Calculated properties

In experiments on B6O (R-3m), a = 5.367, c = 12.325 Å. We ran rev-vdW-DF2 on B6O (R-3m) and found that its lattice constant a is 5.383 Å and its lattice constant c is 12.279 Å.
As measured, C (P63/mmc) has a volume of 8.82 Å³/atom (diffraction). We ran PBE0 on graphite (carbon) (P6_3/mmc) (remark: it relaxed far from the starting structure) and found that its volume is 10.8 Å³/atom.